formula & symmetry & case & experiment & functional & remark & maximum spin magnetic moment on a single atom [μ_B] \\
\hline
ZnMnS2 & Cm & - & - & AM05 & - & 4.319 \\
D03 PrMg3 & - & - & - & SCAN & not the ground state & 2.199 \\
NiCoBr4 & C2/m & freestanding sheet, number of layers: 2 & - & HSEsol & - & 2.608 \\
Al6Sc9CN14 & C2/m & - & - & GGA-PBE & doubtful: the moment doesn't fit the electron count, so bands are partly filled on this k-mesh & 0.322 \\
AgNiMn2(110) & P4/mmm & 4.1 Å thick film & - & GGA-PBE & - & 3.760 \\
Si2GeO6 & C2 & neutral Ge vacancy defect, 36 atoms per supercell & - & GGA-PBEsol & doubtful & 0.742 \\
schafarzikite-type NiSb2O4 & - & - & - & GGA-PBE & not the ground state & 1.562 \\
spinel Cr2ZnSe4 & - & - & ordered moment 3.04 μB (for Cr, at 1.5 K, by neutron diffraction, on a powder) & mBJ & - & 2.856 \\
Sn2GeSiO8 & C2/m & Bi substituting for Sn, 1 in 6 & - & rSCAN & - & 0.167 \\
GeCr2SiTe6 & R3 & freestanding sheet, number of layers: 2 & - & HSEsol & - & 3.312 \\
NaLi5MnCl8 & Immm & - & - & RPBE & - & 4.357 \\
MoWS4 & - & In-on-Mo substitution in a sheet, 16.7% In-doped, at an in-plane biaxial strain of +1% & - & GGA-PBE & - & 0.348 \\
GeBiSbTe4 & - & neutral Ge vacancy in a sheet, 28-atom cell & - & GGA-PBEsol & - & 0.000 \\
GdSb & - & (001)-oriented slab, thickness ≈ 9 Å & - & DFT-LDA & - & 6.781 \\
HfTiV2O8 & Pm & - & - & LDA+U & - & 1.049 \\
V3MoO6 & R3 & - & - & vdW-DF & doubtful & 1.538 \\